Simulation summary

With HSE06, we obtain for a Sn-on-Al substitution (Sn_Al) (site 1 of 2) in rhombohedral InGaAl2S6 [R3] (1 in every 6 substituted) a computed maximum gap around the Fermi energy of 1.153 eV and a computed energy gap between occupied and unoccupied states of 0.000 eV. With PBEsol, we obtain for Al substituting for Ge (next to 3 S and 3 Te) in SnGe2STe2 [P3m1] (1 in 8) a computed maximum gap around the Fermi energy of 0.202 eV and a computed energy gap between occupied and unoccupied states of 0.000 eV. With PBEsol, we obtain for a Si-on-As substitution (Si_As) (site 6 of 6) in monoclinic GaAlBAs3 [Pm] (1 in every 24 substituted) a computed maximum gap around the Fermi energy of 0.392 eV and a computed energy gap between occupied and unoccupied states of 0.000 eV. Calculations on Ge substituting for Sb in LiTl2SbCl6 [C2/m] (1 in 4) with r2SCAN+rVV10 yield a computed maximum gap around the Fermi energy of 2.133 eV and a computed energy gap between occupied and unoccupied states of 0.401 eV. With PBEsol, we obtain for monoclinic Cd2HgZn3Se6 [Cm] a computed maximum gap around the Fermi energy of 0.445 eV and a computed energy gap between occupied and unoccupied states of 0.445 eV. Calculations on a neutral vacant Se site (Va_Se) (site 2 of 5) in monoclinic Nb2Se9 [C2/c] (calculated in a cell of 44 atoms) with optB88-vdW yield a computed maximum gap around the Fermi energy of 0.385 eV and a computed energy gap between occupied and unoccupied states of 0.385 eV. With MN15, we obtain for a Se-on-Te substitution (Se_Te) (next to 3 Sb) in monoclinic BiSb3Te3 [C2/m] (1 in every 18 substituted) (remark: doubtful) a computed maximum gap around the Fermi energy of 0.784 eV and a computed energy gap between occupied and unoccupied states of 0.784 eV. Calculations on monoclinic AgPd2AuO4 [P2/m] with SCAN0 (remark: doubtful) yield a computed maximum gap around the Fermi energy of 1.325 eV and a computed energy gap between occupied and unoccupied states of 1.325 eV. With HSE06, we obtain for a Zr-on-Y substitution (Zr_Y) in hexagonal yttrium fluoroselenide [P-6m2] (1 in every 8 substituted) (remark: doubtful: the moment doesn't fit the electron count, so bands are partly filled on this k-mesh) a computed maximum gap around the Fermi energy of 1.501 eV, a computed energy gap between occupied and unoccupied states of 0.000 eV, a net spin magnetization integrated over the cell of 0.750 μ_B and a maximum site-projected spin moment of 0.493 μ_B. Calculations on PbTiO3 [P21/m] with LDA yield a computed maximum gap around the Fermi energy of 2.988 eV and a computed energy gap between occupied and unoccupied states of 2.988 eV. With revPBE0, we obtain for monoclinic Sn2Nb2O7 [C2/m] a computed maximum gap around the Fermi energy of 3.590 eV and a computed energy gap between occupied and unoccupied states of 3.590 eV. In the lab, Sn2Nb2O7 (Fd-3m) shows a band gap of 2.3 eV (powder, diffuse reflectance absorption edge). Calculations on orthorhombic tin dioxide [Pnma] with HSEsol yield a computed maximum gap around the Fermi energy of 3.125 eV and a computed energy gap between occupied and unoccupied states of 3.125 eV. In the lab, SnO2 (phase not stated) shows a band gap of 3.6 eV (macroscopic bulk).